DFT results

NaCl-type BeS; PBE; formation energy per atom -0.50 eV atom⁻¹ [expt.: BeS (F-43m): formation enthalpy -55.8 kcal/mol (298 K)]
Pt2MnSe3 (P-3m1), on the lattice of Pt2HgSe3; r2SCAN; average DOS within approximately ±0.4 eV of the Fermi level 0.247 states/eV per atom; spin polarization P close to the Fermi level -35.86 %; max. atomic spin moment m_s 4.521 μ_B
CoAgAl2 (P4/mmm), spins alternating (100) planes; PBEsol; volume per atom 13.7 A^3/atom
ZrGe3O8 (C222, No. 21); SevenNet-l3i5+D3(BJ) (machine-learned potential); formation energy per atom -1.99 eV atom⁻¹
L10 NiZn, uniaxial strain ∥ [100]: -3%; PBEsol; calculated E_g 0.00 eV
CdSb2TiS6 (R3, No. 146); PBEsol+U; effective mass of electrons 0.58 mₑ
hcp Ru (P63/mmc), +2% biaxial strain in the (0001) plane; GFN1-xTB (tight binding) (remark: without LO-TO splitting); highest optical phonon frequency at Γ 201 cm^-1
WMo3N4 (tungsten molybdenum nitride) (P63mc, No. 186); AM05; formation energy per atom -0.69 eV atom⁻¹
YBO3 (Pm-3m, No. 221); LDA (VWN); effective mass of electrons 0.54 mₑ
TaSbSe5 (I4mm, No. 107); PBE; average DOS within approximately ±0.2 eV of the Fermi level 0.458 states/eV per atom
BiVS4 (bismuth vanadium sulfide) (P2/m, No. 10), uniaxial strain ∥ [010]: +0.75%; PBE+D3(BJ) (remark: doubtful); spin polarization P close to the Fermi level 29.07 %
GaAl3O6 (gallium aluminum oxide) (R-3, No. 148), R-3 atomic arrangement with 12% mixed pairs; PBEsol; ΔE vs. R3 order 1.464 meV/atom
HfSe2 (hafnium selenide), isolated sheet; WC; direction-averaged hole mass m_h (harmonic mean) 0.174 mₑ
Pd4Co2Si3 (Amm2); PBEsol; net spin moment 0.08 Bohr magnetons per atom
Ge2SbPO (Cm, No. 8), -0.75% equibiaxial strain in (100); PBEsol; lattice parameter a 6.337 Å; lattice parameter b 11.00 Å; c-axis lattice parameter 12.36 Å; crystallographic density D_x 4.842 g cm⁻³; ⟨d_NN⟩ 2.097 Å; minimum first-shell coordination distance d_min of P 2.355 Å
W2MoSi6 (tungsten molybdenum silicide) (C222, No. 21), +1.5% equibiaxial strain in (001); MACE-MPA-0 (machine-learned potential); strain energy 9.311 meV/atom; half-trace of the in-plane stress tensor (compression negative) 7.100 GPa
PtAu intermetallic (Pm-3m, No. 221); PET-OMAD-S (machine-learned potential); formation energy per atom 0.14 eV atom⁻¹
InCuSnBi intermetallic (P3m1, No. 156); LAK (remark: doubtful: it includes the strain energy of another functional's geometry); formation energy per atom 0.20 eV atom⁻¹
AuCu3Sn4 intermetallic (P2/m, No. 10), uniaxial strain ∥ [100]: +1.5%; PBEsol; volume per atom 19.5 A^3/atom
PbGeZrTiO6 (Pmm2, No. 25); r2SCAN (remark: doubtful: it includes the strain energy of another functional's geometry); formation energy per atom -2.55 eV atom⁻¹
Hg3S2Se (I-4m2); HSE06+D3(BJ); calculated smallest direct gap 0.205 eV
Mn3B2O6 (Pnnm); PBE+U; formation energy per atom -2.43 eV atom⁻¹
Cu3TaSe2S2 (Cmm2, No. 35), +2% biaxial (001) strain at constant perpendicular cell length; PBE; strain energy 6.331 meV/atom; half-trace of the in-plane stress tensor (compression negative) 1.827 GPa
rock-salt ScS, -0.75% equibiaxial strain in (110); BLYP; volume per atom 18.6 A^3/atom [expt.: unstrained ScS (Fm-3m): volume 17.23 Å³/atom (diffraction)]